{"compound": "Al₂NP", "space_group": "R3m, #160", "method": "DFT (LDA)", "formation energy [eV per atom]": -0.81}
{"compound": "BeSiN₂ (beryllium silicon nitride)", "space_group": "P6̄m2, #187", "method": "DFT-r2SCAN", "density of states within about 0.2 eV of the Fermi level [states/eV per atom]": 0.070}
{"compound": "Mn₃GaN (manganese gallium nitride)", "space_group": "Pm3̄m, #221", "system": "ferromagnetic", "method": "DFT-PBEsol", "magnetic moment [μB per atom]": 0.58}
{"compound": "Ta₄CoNi₃Si₄", "space_group": "Pm, #6", "method": "DFT-PBE", "volume [Å³ per atom]": 13.5}
{"compound": "CdSn5O6", "system": "sheet, on the lattice of MgSn5O6", "method": "DFT-PBE", "remark": "doubtful", "electron affinity [eV]": 2.77}
{"compound": "Au", "space_group": "Fm-3m", "system": "-2.25% biaxial strain in the (001) plane, other dimensions held", "method": "PET-OMat-S (machine-learned potential)", "energy relative to the unstrained cell [meV/atom]": 16.25, "mean in-plane stress, positive in tension [GPa]": -6.891}
{"compound": "wurtzite magnesium telluride", "space_group": "P6₃mc, #186", "method": "GW (G0W0 from PBE)", "calculated smallest direct gap [eV]": 3.689, "lab value": "band gap = 3.49 eV (β, wurtzite, direct)"}
{"compound": "SnBi", "space_group": "I4̄m2, #119", "system": "under biaxial strain of +3.6% in the (100) plane", "method": "DFT-PBE", "volume [Å³ per atom]": 31.6}
{"compound": "Ru₄Ir", "space_group": "Cm, #8", "system": "[010] axis strained uniaxially by -1.5%", "method": "MACE-MPA-0 (machine-learned potential)", "energy relative to the unstrained cell [meV/atom]": 6.252, "uniaxial stress, positive in tension [GPa]": -9.713}
{"compound": "α-quartz silicon(IV) oxide", "system": "+2.4% (0001) biaxial strain, out-of-plane dimension fixed", "method": "DFT-r2SCAN", "calculated band gap [eV]": 6.38, "lab value": "unstrained SiO2 (quartz, P3121): band gap = 9.0 eV (approximate)"}
{"compound": "beta-trisilicon tetranitride", "space_group": "P6₃/m, #176", "system": "starting from the P63 structure", "method": "PBEsol+D3", "volume [Å³ per atom]": 10.5, "lab value": "volume = 10.39 Å³/atom (150 K, diffraction)"}
{"compound": "WZ indium monophosphide", "method": "DFT-PBE", "shear modulus (Hill average) [GPa]": 30.93, "Young's modulus (Hill average) [GPa]": 79.08, "elastic constant C11 [GPa]": 104.5, "elastic constant C12 [GPa]": 42.32, "elastic constant C13 [GPa]": 30.61, "lab value": "InP (F-43m): shear modulus = 33 GPa, Young's modulus = 86 GPa"}
{"compound": "C₂Si₃", "space_group": "Cm, #8", "system": "[100] axis strained uniaxially by -1.2%", "method": "MACE-MPA-0 (machine-learned potential)", "energy relative to the unstrained cell [meV/atom]": 1.085, "uniaxial stress, positive in tension [GPa]": -2.450}
{"compound": "VSi", "space_group": "Fm-3m", "method": "DFT (LDA)", "volume [Å³ per atom]": 13.8}
{"compound": "ordered In₀.₇₅Ga₀.₂₅P", "space_group": "Cm, #8", "system": "in the In₃GaAs₄ lattice", "method": "DFT-PBEsol", "lowest optical phonon at the zone centre (negative if imaginary) [cm⁻¹]": 60.47}
{"compound": "LaLuNb₂O₈", "space_group": "C2, #5", "method": "DFT-PBE", "density [g/cm³]": 6.642, "mean distance to the nearest neighbour [Å]": 1.966, "lattice constant a [Å]": 7.240, "lattice constant b [Å]": 11.26, "lattice constant c [Å]": 5.179, "β of the conventional cell [°]": 132.0}
{"compound": "BiSb₃S₂Te₄", "space_group": "Cm, #8", "method": "PBE+D3(BJ)", "volume [Å³ per atom]": 29.1}
{"compound": "ZrSnSe₄", "system": "free-standing 2D crystal", "method": "DFT-PBE", "work function [eV]": 5.87}
{"compound": "CuPt-ordered InP₀.₅As₀.₅", "system": "+3% (0001) biaxial strain, out-of-plane dimension fixed", "method": "DFT-PBE", "remark": "doubtful: the gap is so narrow that the bands may be crossed or inverted", "calculated smallest direct gap [eV]": 0.055}
{"compound": "Ca3Ag3SbPAs", "space_group": "P-6", "method": "MACE-MPA-0 (machine-learned potential)", "volume [Å³ per atom]": 22.5}
{"compound": "ordered HgSe₀.₅Te₀.₅", "space_group": "P4̄m2, #115", "system": "sheared by +3.6% between the [110] and [001] axes", "method": "PET-OMat-S+D3(BJ) (machine-learned potential)", "energy relative to the unstrained cell [meV/atom]": 1.448, "shear stress [GPa]": 0.408}
{"compound": "Mn₃Co₂Ni", "space_group": "P3̄m1, #164", "method": "DFT-PBE", "density [g/cm³]": 7.917, "mean distance to the nearest neighbour [Å]": 2.486, "lattice constant a [Å]": 4.070, "lattice constant c [Å]": 4.991, "mean distance from the Mn site to its 8 nearest neighbours [Å]": 2.494}
{"compound": "Hf₃ZrCAs₃", "space_group": "Amm2, #38", "method": "DFT-r2SCAN", "density of states within about 0.2 eV of the Fermi level [states/eV per atom]": 0.348}
{"compound": "Ga₂AlPAs₂", "space_group": "I4̄m2, #119", "method": "DFT-PBEsol", "volume [Å³ per atom]": 21.9}
{"compound": "Cd₆HgTe₇", "space_group": "R3m, #160", "system": "[0001] axis strained uniaxially by -3%", "method": "RPBE", "energy relative to the unstrained cell [meV/atom]": 4.395, "uniaxial stress, positive in tension [GPa]": -1.215}
{"compound": "ZrO2", "space_group": "P42/nmc", "system": "-1.2% biaxial strain in the (001) plane", "method": "DFT-PBEsol", "lattice constant a [Å]": 3.544, "lattice constant c [Å]": 5.205, "density [g/cm³]": 6.261, "mean distance to the nearest neighbour [Å]": 2.065, "shortest distance from Zr to its first shell of neighbours [Å]": 2.065, "longest distance from Zr to its first shell of neighbours [Å]": 2.065, "lab value": "unstrained ZrO2 (P42/nmc): a = 3.592, c = 5.179 Å (diffraction); unstrained ZrO2 (tetragonal, P42/nmc): density = 6.1 g/cm³ (theoretical density)"}
{"compound": "GeSi2N4", "space_group": "P21/m", "method": "PBE+D3(BJ)", "calculated smallest direct gap [eV]": 4.038}
{"compound": "PbZnS₂", "space_group": "P3m1, #156", "method": "DFT-PBE", "remark": "doubtful: the cell is unstable against strain in DFT", "elastic constant C11 [GPa]": 68.97, "elastic constant C12 [GPa]": 28.17, "elastic constant C13 [GPa]": 20.89, "elastic constant C33 [GPa]": 46.41, "elastic constant C44 [GPa]": -11.40}
{"compound": "Na₂GeO₃ (sodium metagermanate)", "space_group": "Cmc2₁, #36", "system": "under biaxial strain of +0.75% in the (001) plane", "method": "DFT-PBE", "electron effective mass [electron masses]": 0.43}
{"compound": "ordered InSe₀.₇₅S₀.₂₅", "space_group": "Pm3̄m, #221", "system": "[111] axis strained uniaxially by +1.5%", "method": "PET-OMat-S (machine-learned potential)", "energy relative to the unstrained cell [meV/atom]": 0.777, "uniaxial stress, positive in tension [GPa]": 0.677}
{"compound": "cubic perovskite barium zirconium oxide", "system": "[111] axis strained uniaxially by -1.2%", "method": "PET-MAD-S 1.6 (machine-learned potential)", "lowest optical phonon at the zone centre (negative if imaginary) [cm⁻¹]": 104.7}
{"compound": "ferroelectric LiNbO3", "space_group": "R3c", "system": "at 6 GPa", "method": "DFT-PBEsol", "change in volume [%]": -4.590}